GGA-PBE run on In4NP3 (space group R3m), -3% uniaxial strain along [1-100] finished: V/N = 23.5 Å³/atom
r2SCAN meta-GGA run on ordered InP₀.₅As₀.₅ (space group P3m1) finished: Hill-averaged shear modulus G_H = 31.52 GPa, Young's modulus (Voigt–Reuss–Hill average) = 81.02 GPa, C11 = 111.7 GPa, C12 = 41.99 GPa, C13 = 34.71 GPa
SCAN run on TaMoCN (space group P6̄) finished: average DOS within approximately ±0.4 eV of the Fermi level = 0.172 states/eV per atom
PET-OMAD-S+D3(BJ) (machine-learned potential) run on Sc2GaAlN4 (space group P3m1), -3% biaxial strain in the (0001) plane finished: V/N = 11.9 Å³/atom
r2SCAN meta-GGA run on Hf₂ZrTaSe₈ (space group P2/m), uniaxially strained by -0.5% along [010] (remark: doubtful) finished: average DOS within approximately ±0.4 eV of the Fermi level = 0.239 states/eV per atom
HSE06@PBE run on Mg5ZnO6 (space group R3) finished: theoretical minimum direct band gap = 4.462 eV
TPSS run on WSiC2 (space group P3m1) finished: average DOS within approximately ±0.2 eV of the Fermi level = 0.287 states/eV per atom, mean magnitude of the group velocity on the Fermi surface = 4.475 10⁵ m/s
rev-vdW-DF2 run on Al₂Ga₂N₃As (space group P3m1) finished: density ρ = 4.538 g/cm³, nearest-neighbor distance averaged over all atoms = 1.993 Å, length of lattice vector a = 3.111 Å, cell parameter along the c axis = 13.55 Å, average nearest-neighbor distance at the 4-coordinate Ga site = 1.934 Å
GGA-PBE run on In₃P₂Sb (space group Imm2) finished: density ρ = 4.963 g/cm³, nearest-neighbor distance averaged over all atoms = 2.625 Å, length of lattice vector a = 4.366 Å, cell length b = 13.11 Å, cell parameter along the c axis = 6.177 Å, average nearest-neighbor distance at the 4-coordinate In site = 2.679 Å
PBE+U run on Cu₅CdVO₆ (space group Cc) finished: magnetic moment per atom = 0.00 μB/atom
GGA-PBE run on Dy₉Cr₄P (space group P6₃/mmc) finished: length of lattice vector a = 9.006 Å, cell parameter along the c axis = 9.563 Å
HSE06 hybrid DFT run on ordered BaZr₀.₅Ti₀.₅O₃ (space group P4/mmm), uniaxially strained by +2% along [001] finished: theoretical band gap = 3.66 eV; vs experimental value: unstrained BaZr0.5Ti0.5O3 (alloy, Pm-3m): band gap = 3.3 eV (diffuse reflectance)
GGA-PBE run on pentatitanium trisilicide (Ti₅Si₃) (space group I4/mcm) finished: formation energy = -0.72 eV/atom; vs experimental value: Ti5Si3 (P63/mcm): formation enthalpy = -580 kJ/mol (298 K)
GGA-PBE run on ordered Hf₀.₅Ti₀.₅Ge₀.₅Si₁.₅ (space group C2), uniaxially strained by +1% along [100] finished: average DOS within approximately ±0.2 eV of the Fermi level = 0.342 states/eV per atom
DFT-LDA run on Ga7P4Sb3 (space group Cm), +1.5% biaxial strain in the (001) plane, other dimensions held finished: theoretical band gap = 0.00 eV
PET-MAD-S 1.6 (machine-learned potential) run on ordered Zr₀.₂₅Ti₀.₇₅Si (space group Pm), -1% (001) biaxial strain finished: V/N = 15.4 Å³/atom
r2SCAN meta-GGA run on ordered Mg₀.₂₅Zn₀.₇₅O (space group Pmm2) finished: conduction-band effective mass = 0.25 m_0
optB88-vdW run on TiMo2NbS8 (space group P3m1), -2% uniaxial strain along [1-100] finished: average DOS within approximately ±0.4 eV of the Fermi level = 0.279 states/eV per atom, elastic strain energy = 3.835 meV/atom, uniaxial stress (tension positive) = -3.350 GPa
r2SCAN meta-GGA run on ordered Si₁.₅Ge₀.₅C (space group Cc) finished: length of lattice vector a = 5.809 Å, cell length b = 10.09 Å, cell parameter along the c axis = 5.736 Å, density ρ = 3.775 g/cm³, nearest-neighbor distance averaged over all atoms = 1.979 Å, β (conventional cell) = 108.7 °
PET-MAD-S 1.6 (machine-learned potential) run on dihafnium sulfide (Hf₂S) (space group P6₃/mmc), under an applied pressure of 4 GPa (remark: without LO-TO splitting) finished: maximum zone-center phonon frequency (no LO-TO splitting) = 327 cm^-1
GGA-PBEsol run on ordered Ge₀.₂₅Si₀.₇₅O₂ (space group P2/m), uniaxially strained by +3% along [100] finished: V/N = 8.3 Å³/atom
GFN1-xTB (tight binding) run on NaAg₄Br₅ (space group C2/m), +2.4% (001) biaxial strain finished: V/N = 25.1 Å³/atom
GGA-PBEsol run on monoclinic LiYO2 (space group P21/c), -1.2% uniaxial strain along [010] finished: length of lattice vector a = 6.184 Å, cell length b = 6.018 Å, cell parameter along the c axis = 6.290 Å, density ρ = 4.173 g/cm³, nearest-neighbor distance averaged over all atoms = 1.976 Å, minimum first-shell distance around Y = 2.192 Å; vs experimental value: LiYO2 (P21/c): a = 6.116, b = 6.189, c = 6.197 Å (structure determination, on the paper's own axes); unstrained LiYO2 (phase not stated): density = 4.12 g/cm³
rev-vdW-DF2 run on Ge (space group Ia-3), -3% biaxial strain in the (111) plane, other dimensions held finished: average DOS within approximately ±0.2 eV of the Fermi level = 0.208 states/eV per atom, elastic strain energy = 17.85 meV/atom, average in-plane stress (tensile positive) = -4.546 GPa